OsAgS3 [R3c], +1% biaxial strain in the (0001) plane; DFT (PBE); cell parameter a 6.356 Å; lattice parameter c 15.64 Å; mass density 7.181 g/cm3; average nearest-neighbor distance 2.364 Å; shortest Ag nearest-neighbour distance 2.510 Å; d$_{max}$ from Ag to its first coordination shell 2.630 Å
hexagonal Ag$_{4}$CuAl$_{5}$ [P-6m2]; DFT (PBEsol); cell parameter a 2.898 Å; lattice parameter c 21.51 Å; mass density 6.688 g/cm3; average nearest-neighbor distance 2.703 Å; shortest Ag nearest-neighbour distance 2.766 Å; d$_{max}$ from Ag to its first coordination shell 2.898 Å
Sc2AlGaO6 [R-3], at 15 GPa; DFT (PBE); cell parameter a 5.145 Å; lattice parameter c 12.66 Å; mass density 4.851 g/cm3; average nearest-neighbor distance 1.906 Å
HfTi3O8 [P2], +0.75% biaxial strain in the (001) plane; DFT (PBE); cell parameter a 4.706 Å; unit cell dimension b 5.672 Å; lattice parameter c 4.977 Å; mass density 5.626 g/cm3; average nearest-neighbor distance 1.907 Å; shortest O nearest-neighbour distance 1.869 Å
orthorhombic ZrGe$_{3}$O$_{8}$ [C222], (001) in-plane biaxial strain of +1%; DFT (PBE); cell parameter a 5.451 Å; unit cell dimension b 9.804 Å; lattice parameter c 5.359 Å; mass density 5.069 g/cm3; average nearest-neighbor distance 1.935 Å; shortest Ge nearest-neighbour distance 1.900 Å
monoclinic TiFeTe$_{4}$ [P2/m]; rVV10; cell parameter a 6.392 Å; unit cell dimension b 3.844 Å; lattice parameter c 6.452 Å; mass density 6.434 g/cm3; average nearest-neighbor distance 2.686 Å; β (conventional cell) 90.74 degrees
ScInSi2O7 [C2], +2% uniaxial strain along [010]; DFT (PBE); cell parameter a 6.624 Å; unit cell dimension b 8.846 Å; lattice parameter c 4.714 Å; mass density 4.050 g/cm3; average nearest-neighbor distance 1.733 Å; shortest Si nearest-neighbour distance 1.625 Å
tetragonal CrAu$_{4}$ [I4/m], spin polarization neglected; DFT (PBE); cell parameter a 6.443 Å; lattice parameter c 4.030 Å; mass density 16.67 g/cm3; average nearest-neighbor distance 2.811 Å
rhombohedral BiFe$_{2}$AlO$_{6}$ [R3], (0001) in-plane biaxial strain of -4.5%; DFT (PBE); cell parameter a 5.018 Å; lattice parameter c 14.99 Å; mass density 6.759 g/cm3; average nearest-neighbor distance 1.947 Å; shortest Al nearest-neighbour distance 1.917 Å; d$_{max}$ from Al to its first coordination shell 1.917 Å
orthorhombic TaVCSn [Pmm2], pressure: 10 GPa; DFT (PBE); cell parameter a 2.926 Å; unit cell dimension b 3.002 Å; lattice parameter c 7.400 Å; mass density 9.265 g/cm3; average nearest-neighbor distance 2.150 Å; average distance from the V site to its 2 nearest neighbors 1.876 Å
B2 NiMn, pressure: 5 GPa; DFT (PBEsol); cell parameter a 2.844 Å; mass density 8.201 g/cm3; average nearest-neighbor distance 2.463 Å; shortest Mn nearest-neighbour distance 2.463 Å; d$_{max}$ from Mn to its first coordination shell 2.463 Å; volumetric change -2.724 %; vs observed: NiMn (β, cubic, Pm-3m) at ambient pressure: a = 2.97 Å (powder, precipitate isolated from aged Fe-Ni-Mn martensite, X-ray diffraction)
hexagonal Sc$_{2}$H$_{3}$P$_{3}$O$_{9}$ [P6$_{3}$/m], (0001) in-plane biaxial strain of -1.5%; DFT (PBE); cell parameter a 8.415 Å; lattice parameter c 7.827 Å; mass density 2.282 g/cm3; average nearest-neighbor distance 1.550 Å; shortest Sc nearest-neighbour distance 2.025 Å; d$_{max}$ from Sc to its first coordination shell 2.215 Å; vs observed: unstrained Sc2H3P3O9 (P63/m): a = 8.306, c = 7.697 Å (293 K, diffraction)
triclinic Ge$_{2}$SnSiO$_{8}$ [P1], (001) in-plane biaxial strain of -2.25%; DFT (PBEsol); cell parameter a 5.058 Å; unit cell dimension b 5.100 Å; lattice parameter c 8.826 Å; mass density 3.517 g/cm3; average nearest-neighbor distance 1.716 Å; shortest Sn nearest-neighbour distance 1.934 Å
cubic CsHgCl$_{3}$; DFT (PBE); cell parameter a 5.401 Å; mass density 4.636 g/cm3; average nearest-neighbor distance 2.924 Å; vs observed: a = 5.44 Å (perovskite)
hexagonal HgZnS$_{2}$ [P6$_{3}$mc]; DFT (PBE); cell parameter a 4.028 Å; lattice parameter c 13.33 Å; mass density 5.854 g/cm3; average nearest-neighbor distance 2.417 Å
rhombohedral B$_{4}$AlNP$_{4}$ [R3m]; DFT (PBEsol); cell parameter a 3.183 Å; lattice parameter c 39.40 Å; mass density 2.999 g/cm3; average nearest-neighbor distance 1.878 Å
trigonal Rb$_{2}$PdC$_{2}$ [P-3m1], (0001) in-plane biaxial strain of -0.75%; DFT (PBE); cell parameter a 5.415 Å; lattice parameter c 5.300 Å; mass density 3.719 g/cm3; average nearest-neighbor distance 2.181 Å; shortest C nearest-neighbour distance 1.273 Å; d$_{max}$ from C to its first coordination shell 1.273 Å; vs observed: unstrained Rb2PdC2 (P-3m1): a = 5.357, c = 5.289 Å (298 K, neutron powder diffraction)
orthorhombic TaTi$_{2}$PdSi$_{4}$ [Pmmm]; DFT (PBEsol); cell parameter a 3.663 Å; unit cell dimension b 4.363 Å; lattice parameter c 7.221 Å; mass density 7.130 g/cm3; average nearest-neighbor distance 2.555 Å
tetragonal PdSe [P4$_{2}$/m]; DFT (PBE); cell parameter a 6.838 Å; lattice parameter c 7.010 Å; mass density 7.513 g/cm3; average nearest-neighbor distance 2.470 Å; minimum pair distance r$_{min}$ around Pd sites 2.461 Å; vs observed: a = 6.72, c = 6.9 Å (tetragonal), density = 7.8 g/cm³
Hf3Zr2N5 [R-3m], -2.25% biaxial strain in the (0001) plane; DFT (PBEsol); cell parameter a 3.120 Å; lattice parameter c 39.97 Å; mass density 11.65 g/cm3; average nearest-neighbor distance 2.222 Å; shortest Zr nearest-neighbour distance 2.275 Å; d$_{max}$ from Zr to its first coordination shell 2.279 Å
tetragonal HfTiC$_{2}$O$_{8}$ [I-4m2], pressure: 1.5 GPa; DFT (PBEsol); cell parameter a 6.268 Å; lattice parameter c 5.317 Å; mass density 6.016 g/cm3; average nearest-neighbor distance 1.507 Å; average distance from the Ti site to its 8 nearest neighbors 2.070 Å
rhombohedral NaInF$_{4}$ [R-3m]; DFT (PBE); cell parameter a 3.884 Å; lattice parameter c 18.46 Å; mass density 4.416 g/cm3; average nearest-neighbor distance 2.209 Å
monoclinic Ga$_{4}$Al$_{4}$As$_{7}$Sb [Pm], -1% strain applied along the [001] axis; DFT (PBEsol); cell parameter a 7.032 Å; unit cell dimension b 4.061 Å; lattice parameter c 13.29 Å; mass density 4.588 g/cm3; average nearest-neighbor distance 2.455 Å; shortest As nearest-neighbour distance 2.421 Å
trigonal Ta$_{2}$NbCo$_{9}$ [P-3m1], pressure: 10 GPa; DFT (r2SCAN); cell parameter a 5.034 Å; lattice parameter c 6.167 Å; mass density 12.09 g/cm3; average nearest-neighbor distance 2.516 Å; shortest Nb nearest-neighbour distance 2.515 Å; d$_{max}$ from Nb to its first coordination shell 2.517 Å